Cs2SiH6 (space group Fm-3m), -1% uniaxial strain along [001] / PET-OMAD-S (machine-learned potential) / volume per atom 16.2 A^3/atom
Pd7Ag4 (space group C2/m, no. 12) / EAM (force field) / volume per atom 15.5 A^3/atom
B5N4Sb (space group Imm2) / r²SCAN / volume per atom 8.1 A^3/atom
AlB4NP4 (space group R3m), at 20 GPa / PBEsol / volume per atom 10.3 A^3/atom
NaKMg2BiSb (space group Aem2) / optPBE-vdW / volume per atom 31.1 A^3/atom
CaYAg2Ga4 (space group Amm2), -4.5% uniaxial strain along [100] / PET-MAD-S 1.6 (machine-learned potential) / volume per atom 19.1 A^3/atom
Nb4Mn3Fe (space group Pmmm, no. 47), ε_biax = -1.6% in the (010) plane / PBEsol / volume per atom 13.6 A^3/atom
InGa3PAs3 (space group P3m1, no. 156) / PBEsol / volume per atom 23.4 A^3/atom
chromium disulfide (CrS2) (space group Pa-3, no. 205) / LDA / volume per atom 14.4 A^3/atom
MoAu5 (space group P-62m, no. 189) / r²SCAN / volume per atom 17.2 A^3/atom
Ta3Co7NiAl (space group P3m1) / HSE06 (remark: doubtful) / volume per atom 13.2 A^3/atom
Ba2In2O5 (space group Ima2) / MACE-MPA-0 (machine-learned potential) / volume per atom 17.8 A^3/atom [measured: volume 16.97 Å³/atom (diffraction)]
YbPt5 (space group P6/mmm, no. 191), ε_[0001] = +2.4%, uniaxial / TPSS / volume per atom 18.2 A^3/atom
NiAs-type NbS (space group P63/mmc), at 7.5 GPa / r²SCAN / volume per atom 15.0 A^3/atom [measured: NbS (P63/mmc) at ambient pressure: volume 15.42 Å³/atom (diffraction)]
Cr5NiTe8 (space group P2/m, no. 10) / PBEsol / volume per atom 22.0 A^3/atom
cassiterite (tin dioxide), ε_[110] = +0.8%, uniaxial / HSE06 / volume per atom 12.1 A^3/atom [measured: unstrained SnO2 (P42/mnm): volume 11.92 Å³/atom (diffraction)]